Calculated properties

Calculations on SnCdLi (No. 194) with DFT-PBE yield a near-Fermi-level density of states (DOS, window half-width ≈ 0.2 eV) of 0.393 states/eV per atom.

With rev-vdW-DF2, we obtain for BiGa2Br (No. 187) (fixed Ga2BiI cell) a near-Fermi-level density of states (DOS, window half-width ≈ 0.2 eV) of 0.246 states/eV per atom.

With DFT-r2SCAN, we obtain for PbVS2 (No. 194) ((11-20) in-plane biaxial strain of -3%) (remark: doubtful) a near-Fermi-level density of states (DOS, window half-width ≈ 0.2 eV) of 0.293 states/eV per atom.

With r2SCAN+rVV10, we obtain for CaCu5-type Co5La (No. 191) a near-Fermi-level density of states (DOS, window half-width ≈ 0.2 eV) of 1.331 states/eV per atom, a spin polarization P close to the Fermi level of -77.95 % and a largest on-site spin moment of 1.758 μB. Measurements on it find an ordered moment of 1.6 μB (for Co, 293 K, time-of-flight neutron powder diffraction).

Calculations on CoNaCs2F6 (No. 225) with DFT-r2SCAN (remark: doubtful: the average over energy may be far from the value at the Fermi level itself, and can even change the other way) yield a near-Fermi-level density of states (DOS, window half-width ≈ 0.2 eV) of 0.761 states/eV per atom.

With DFT-PBEsol, we obtain for WC-type hafnium nitride a near-Fermi-level density of states (DOS, window half-width ≈ 0.2 eV) of 0.756 states/eV per atom, a mean Fermi speed of 3.464 10⁵ m/s, an isotropic shear modulus μ (Hill approximation) of 147.0 GPa, a Young's modulus E in the Hill approximation of 369.9 GPa, an energy relative to the rock-salt phase of 395.9 meV atom⁻¹ and a Voigt-Reuss-Hill Poisson ratio ν_VRH of 0.258. Experimentally, HfN (cubic, Fm-3m) has a Poisson's ratio of 0.25. Experimentally, HfN (rock salt, Fm-3m) has a shear modulus of 174 GPa and a Young's modulus of 498 GPa (orientation average from single-crystal elastic constants).

Calculations on NiPt3GeSi3 (No. 6) (strained +2.25% in shear between [001] and [010]) with DFT-PBEsol yield a near-Fermi-level density of states (DOS, window half-width ≈ 0.2 eV) of 0.282 states/eV per atom, an energy relative to the unstrained structure of 1.906 meV atom⁻¹ and a shear stress of 1.852 GPa.

Calculations on VWN2 (No. 194) (+2.4% uniaxial deformation along [11-20]) with DFT-PBE yield a near-Fermi-level density of states (DOS, window half-width ≈ 0.2 eV) of 0.288 states/eV per atom, an energy relative to the unstrained structure of 9.313 meV atom⁻¹ and an axial stress under uniaxial loading (tensile positive) of 13.20 GPa.

With DFT-PBEsol, we obtain for Nb4ZrN5 (No. 71) a near-Fermi-level density of states (DOS, window half-width ≈ 0.2 eV) of 0.359 states/eV per atom.

Calculations on YAg3Si2 (P6/mmm) with DFT-PBEsol yield a near-Fermi-level density of states (DOS, window half-width ≈ 0.2 eV) of 0.403 states/eV per atom.

With DFT-PBEsol, we obtain for MoTiN2 (No. 194) ((0001) in-plane biaxial strain of +1%) a near-Fermi-level density of states (DOS, window half-width ≈ 0.2 eV) of 0.427 states/eV per atom.

Calculations on NiFeMn2 (No. 123) ((100) in-plane biaxial strain of -2.25%) with DFT-PBE yield a near-Fermi-level density of states (DOS, window half-width ≈ 0.2 eV) of 0.996 states/eV per atom, a mean Fermi speed of 2.282 10⁵ m/s, a spin polarization P close to the Fermi level of 31.44 % and a largest on-site spin moment of 2.685 μB.

With PBE+D2, we obtain for Sn2Ag2C3 (No. 160) a near-Fermi-level density of states (DOS, window half-width ≈ 0.2 eV) of 0.247 states/eV per atom.

With DFT-PBEsol, we obtain for Cu5Ni4Co (No. 187) ((0001) in-plane biaxial strain of -3%) a near-Fermi-level density of states (DOS, window half-width ≈ 0.2 eV) of 0.864 states/eV per atom, a spin polarization P close to the Fermi level of -22.92 %, a largest on-site spin moment of 1.484 μB, an energy relative to the unstrained structure of 28.59 meV atom⁻¹ and an avg. in-plane stress (+ = tension) of -15.16 GPa.

With DFT-r2SCAN, we obtain for TiVO4 (No. 65) a near-Fermi-level density of states (DOS, window half-width ≈ 0.2 eV) of 0.445 states/eV per atom, a spin polarization P close to the Fermi level of 100 % and a largest on-site spin moment of 0.832 μB.

With DFT-PBE, we obtain for NbTa (No. 11) a near-Fermi-level density of states (DOS, window half-width ≈ 0.2 eV) of 1.395 states/eV per atom and a mean Fermi speed of 4.079 10⁵ m/s.

Calculations on ZrTaNb2N4 (P-6m2) (+3% uniaxial strain along [0001]) with rev-vdW-DF2 yield a near-Fermi-level density of states (DOS, window half-width ≈ 0.2 eV) of 0.230 states/eV per atom, an energy relative to the unstrained structure of 16.70 meV atom⁻¹ and an axial stress under uniaxial loading (tensile positive) of 15.93 GPa.

Calculations on a two-dimensional crystal of Bi2ZrHfBr2 with DFT (LDA) yield a near-Fermi-level density of states (DOS, window half-width ≈ 0.2 eV) of 0.512 states/eV per atom.

With PBE+D3, we obtain for Sn2Li2C3 (No. 160) (at 4 GPa) a near-Fermi-level density of states (DOS, window half-width ≈ 0.2 eV) of 0.324 states/eV per atom.

With DFT-r2SCAN, we obtain for Bi2Sn2Ni3 (No. 8) (at 9 GPa) a near-Fermi-level density of states (DOS, window half-width ≈ 0.2 eV) of 0.372 states/eV per atom.

With DFT-PBE, we obtain for NiHgSn4 (P4/mmm) (at 6 GPa) a near-Fermi-level density of states (DOS, window half-width ≈ 0.2 eV) of 0.532 states/eV per atom.

With DFT-r2SCAN, we obtain for Ti3TaSi4 (No. 47) a near-Fermi-level density of states (DOS, window half-width ≈ 0.2 eV) of 0.566 states/eV per atom.

With DFT (LDA), we obtain for Sc2VN3 (P-3m1) (+3.6% uniaxial strain along [11-20]) a near-Fermi-level density of states (DOS, window half-width ≈ 0.2 eV) of 0.293 states/eV per atom, an energy relative to the unstrained structure of 16.62 meV atom⁻¹ and an axial stress under uniaxial loading (tensile positive) of 14.81 GPa.

Calculations on HfSi (hafnium monosilicide) (No. 65) (fixed TiSi cell) with DFT (LDA) yield a near-Fermi-level density of states (DOS, window half-width ≈ 0.2 eV) of 0.306 states/eV per atom.